Computed values

LaZn (Pm-3m)
functional: GGA-PBE
average volume per atom: 26.6 Å^3/atom
measured: volume 26.37 Å³/atom (diffraction)

Si<sub>2</sub>CSn (Pmm2, #25), at 12 GPa
functional: GGA-PBE
DOS within ~0.2 eV of E<sub>F</sub>: 0.236 states/eV per atom
average Fermi velocity: 8.672 10⁵ m/s

ordered W<sub>0.5</sub>Mo<sub>0.5</sub> (Cmmm, #65), -1.5% biaxial strain in the (001) plane
functional: revTPSS
average volume per atom: 15.4 Å^3/atom

Ba<sub>2</sub>ZrTiO<sub>6</sub> (P4/mmm, #123), -1.2% biaxial strain in the (001) plane
functional: HSE
calculated energy band gap: 3.78 eV
measured: unstrained Ba2ZrTiO6 (alloy, Pm-3m): band gap 3.3 eV (diffuse reflectance)

cubic rubidium cadmium chloride
functional: PBEsol+D3
average volume per atom: 27.3 Å^3/atom
measured: RbCdCl3 (Pnma): volume 26.90 Å³/atom (diffraction)

TaSiC2 (P63mc)
functional: AM05
ΔH<sub>f</sub>: 0.13 eV/atom

ordered W<sub>0.25</sub>Mo<sub>0.75</sub>S<sub>2</sub> (P-6m2, #187), +1% biaxial strain in the (0001) plane
functional: PBE+D3(BJ)
average volume per atom: 17.6 Å^3/atom

Sc<sub>2</sub>GaAlO<sub>6</sub> (P-6m2, #187), -3.6% biaxial strain in the (0001) plane
functional: PW91
m<sub>h</sub>* (harmonic average over directions): 1.413 m0
E<sub>strained</sub> − E<sub>unstrained</sub>: 32.57 meV atom⁻¹
average in-plane normal stress (+ tensile, − compressive): -13.95 GPa

GaAl<sub>2</sub>BN<sub>4</sub> (Cm, #8)
functional: PBE+D3(BJ)
remark: doubtful
m<sub>h</sub>* (harmonic average over directions): 0.838 m0

CuS (P42/mmc)
functional: LDA
DOS within ~0.2 eV of E<sub>F</sub>: 0.359 states/eV per atom
average Fermi velocity: 6.716 10⁵ m/s

gamma-Zn3P2O8 (P21/c), +2% uniaxial strain along [010], other dimensions held
functional: LDA
calculated lowest direct bandgap: 3.976 eV

Li<sub>8</sub>VO<sub>6</sub> (R-3, #148)
functional: GGA-PBEsol
remark: doubtful
spin polarization near the Fermi level: 99.64 %

TiGa2AlP4 (Pm)
functional: GGA-PBE
ΔH<sub>f</sub>: -0.42 eV/atom

bromine trifluoride (BrF<sub>3</sub>) (Cmc2<sub>1</sub>, #36), -0.5% biaxial strain in the (001) plane
functional: vdW-DF-C09
remark: doubtful: it relaxed to a cell whose proportions differ from the given one's by over 8%
calculated lowest direct bandgap: 1.879 eV

ordered Si<sub>0.25</sub>Ge<sub>0.75</sub>O<sub>2</sub> (P3m1, #156)
functional: GGA-PBE
remark: doubtful
m<sub>h</sub>* (harmonic average over directions): 2.050 m0

CuNb (Cmcm, #63)
functional: AM05
remark: doubtful
average Fermi velocity: 3.387 10⁵ m/s

RbAuSe (Cmcm, #63)
functional: LDA
average volume per atom: 29.2 Å^3/atom
measured: volume 31.76 Å³/atom (diffraction)

AgHgN (P-6m2, #187)
functional: GGA-PBEsol
ΔH<sub>f</sub>: 0.84 eV/atom

Gd2Au2GaSb (P-6m2)
functional: GGA-PBEsol
calculated energy band gap: 0.00 eV

AlB<sub>5</sub>P<sub>6</sub> (Amm2, #38)
functional: GFN1-xTB (tight binding)
average volume per atom: 17.6 Å^3/atom

beryllium sulfide (BeS) (F-43m, #216), on the lattice of BeSe
functional: GGA-PBE
average nearest-neighbor distance: 2.240 Å
average S-site bond length (4 nearest neighbors): 2.240 Å

tellurium-I
functional: r²SCAN
Hill shear modulus: 11.36 GPa
Young's modulus (Voigt–Reuss–Hill average): 27.64 GPa
c<sub>11</sub>: 20.53 GPa
c<sub>12</sub>: 5.24 GPa
c<sub>13</sub>: 17.00 GPa
measured: shear modulus 16.7 GPa (A8), Young's modulus 41.4 GPa, C11 32.7 GPa (single crystal, 295 K, sound velocity), C12 8 GPa, C13 26 GPa

BaCo<sub>2</sub>CN (Fmmm, #69), +1.5% biaxial strain in the (001) plane
functional: GGA-PBEsol
DOS within ~0.2 eV of E<sub>F</sub>: 0.559 states/eV per atom
E<sub>strained</sub> − E<sub>unstrained</sub>: 9.930 meV atom⁻¹
average in-plane normal stress (+ tensile, − compressive): 6.262 GPa

HfMoO5 (Pm), -3% biaxial strain in the (001) plane
functional: GGA-PBE
m<sub>h</sub>* (harmonic average over directions): 1.976 m0
E<sub>strained</sub> − E<sub>unstrained</sub>: 18.11 meV atom⁻¹
average in-plane normal stress (+ tensile, − compressive): -6.881 GPa